DFT results

r2SCAN+D3(BJ) predicts that Ag2Bi2O2SSe (P4mm) has a lowest optical-branch frequency at the BZ center (negative for an imaginary mode) of 33.16 1/cm.

DFT-PBEsol predicts that Cd4SrO5 (I4/m) has a ΔH_f of -1.42 eV per atom.

DFT-PBEsol predicts that Zr2TiCu (P4/mmm) has a cell parameter a of 3.062 Å, a lattice parameter c of 7.727 Å, a mass density of 6.735 g/cm³ and an average nearest-neighbour interatomic distance of 2.863 Å.

DFT-r2SCAN predicts that In4PN3 (P-43m) has a mass density of 6.183 g/cm³, an average nearest-neighbour interatomic distance of 2.241 Å, a cell parameter a of 5.229 Å, an avg. distance from P to its 4 NNs of 2.437 Å and an avg. distance from N to its 4 NNs of 2.213 Å.

r2SCAN+SOC gives Cd2Si2PSb3 (C2) a ΔH_f of -0.04 eV per atom.

DFT-r2SCAN predicts that NbTa2Mo3 (Amm2) has a volume of 16.7 Å³ per atom.

optB88-vdW gives Ga5NSb4 (Cm) (remark: doubtful: it includes the strain energy of another functional's geometry) a ΔH_f of -0.07 eV per atom.

DD-RSH-CAM gives β-AgAlO2 (+1.2% shear strain between [001] and [010]) a theoretical minimum vertical band gap of 4.283 eV.

rev-vdW-DF2 gives In2TeSe (R3m) a lowest optical-branch frequency at the BZ center (negative for an imaginary mode) of 34.59 1/cm.

Experiment gives PbNb2O6 (R3m) a volume of 13.62 Å³/atom (diffraction). DFT-r2SCAN predicts that PbNb2O6 (C2/m) has a volume of 14.9 Å³ per atom.

DFT-PBEsol gives In2GaAs2Bi (Cm) (remark: metallic, and in good metals electrons carry most of the heat; the lattice part leaves out scattering by electrons, so may be too high) a lowest optical-branch frequency at the BZ center (negative for an imaginary mode) of 28.68 1/cm, a κ_l,avg (300 K) of 4.451 W/mK and an average lattice thermal conductivity of the isotopically pure crystal at 300 K of 4.457 W/mK.

r2SCAN+rVV10 predicts that ZnCdAs2P2 (P1) has a CdAsP–ZnAsP mixing energy (I212121 endmembers as reference) of -3.974 meV per atom.